First-principles data

compound, symmetry, system, method, remark, average volume per atom [Å3/atom], lab value
Sn, Ia-3, -, GFN1-xTB (tight binding), -, 30.0, Sn (I41/amd): volume = 27.05 Å³/atom (diffraction)
KSn2PCl6, P4/mmm, -, PET-OMAD-S (machine-learned potential), -, 29.7, -
InGa3Al2P6, "R3, #146", -1% [1-100] uniaxial strain, PET-MAD-S 1.6+D3(BJ) (machine-learned potential), -, 20.8, -
Sb2Se2Te, R-3m, -, PBE+D3, -, 29.5, Sb2Se2Te (R3m): volume = 28.79 Å³/atom (diffraction)
NaC8, "Fddd, #70", -, RPBE, -, 11.5, -
BaSr2Sn3O9, P4/mmm, +0.8% uniaxial strain along [110], PET-OMAD-S (machine-learned potential), -, 13.6, -
A15 Mo3Ga, -, -, PET-OMAD-S (machine-learned potential), -, 14.8, "volume = 15.05 Å³/atom (35 K, diffraction)"
ZrMoS5, "I4mm, #107", -, PBE, -, 35.4, -
B4As3Sb, "Cm, #8", (001) in-plane biaxial strain of -1%, GFN1-xTB (tight binding), -, 13.6, -
aluminum niobate, "Cmmm, #65", +1% [001] uniaxial strain, SevenNet-l3i5 (machine-learned potential), -, 10.7, -
Ca3H2I4, I4/mmm, -, PBE, -, 39.9, -
Ca7La, "P-6m2, #187", (0001) in-plane biaxial strain of -3%, WC, -, 37.0, -
rock-salt AgCl, Fm-3m, +2% biaxial strain in the (001) plane, GFN1-xTB (tight binding), -, 22.2, unstrained AgCl (Fm-3m): volume = 21.33 Å³/atom (diffraction)
Sn3Si2C3, "Amm2, #38", under an applied pressure of 3 GPa, PBE, -, 17.7, -
Cs2CdHgF6, Fm-3m, -, PBE, -, 19.7, -
Pb3Hf2TiO9, "P4/mmm, #123", under an applied pressure of 12 GPa, MACE-MPA-0 (machine-learned potential), -, 13.0, -
Co2NiSi6, "Immm, #71", +1.5% [001] uniaxial strain, PBEsol, -, 12.7, -
BAl3N4, "Cm, #8", -, PBEsol, -, 9.2, -
CaFe2Te4, "Imma, #74", -, MACE-MPA-0 (machine-learned potential), doubtful: it relaxed to a cell whose proportions differ from the given one's by over 8%, 28.5, -
HfMoSeTe3, "P3m1, #156", (0001) in-plane biaxial strain of +1%, rev-vdW-DF2, -, 26.5, -
MgSnGe2Sb4, "Cm, #8", -3% [010] uniaxial strain, MACE-MPA-0 (machine-learned potential), -, 26.1, -
silicon carbide, "P3m1, #156", -, PBE, -, 10.5, SiC (R3m): volume = 10.36 Å³/atom (diffraction)
W2MoN3, "P-6m2, #187", (0001) in-plane biaxial strain of +2%, PBEsol, -, 10.3, -
Ge2Sc2Te5, "P-3m1, #164", (0001) in-plane biaxial strain of -2.4%, rVV10, -, 28.9, -
W, Im-3m, -, r2SCAN+rVV10, -, 15.7, "volume = 15.85 Å³/atom (298 K, diffraction)"
thiospinel CuIr2S4, -, (001) in-plane biaxial strain of -3%, PET-OMAD-S (machine-learned potential), -, 16.2, "unstrained CuIr2S4 (Fd-3m): volume = 17.05 Å³/atom (295 K, diffraction)"
InAlSb2, "P-4m2, #115", -, r2SCAN, -, 32.2, -
NbPb2C2Sn, "Imm2, #44", under an applied pressure of 3 GPa, PBEsol, -, 19.3, -
AlGa3O6, Cm, +1% uniaxial strain along [001], PBE, -, 10.6, -
gamma-lithium metaborate, -, -1% [001] uniaxial strain, PBE+D3(BJ), -, 7.2, unstrained LiBO2 (P21/c): volume = 9.26 Å³/atom (diffraction)
Ru2Cl3Br3, "Amm2, #38", -, rVV10, -, 24.6, -
Zr2AlN MAX phase, -, (0001) in-plane biaxial strain of -2%, PBE, -, 16.1, -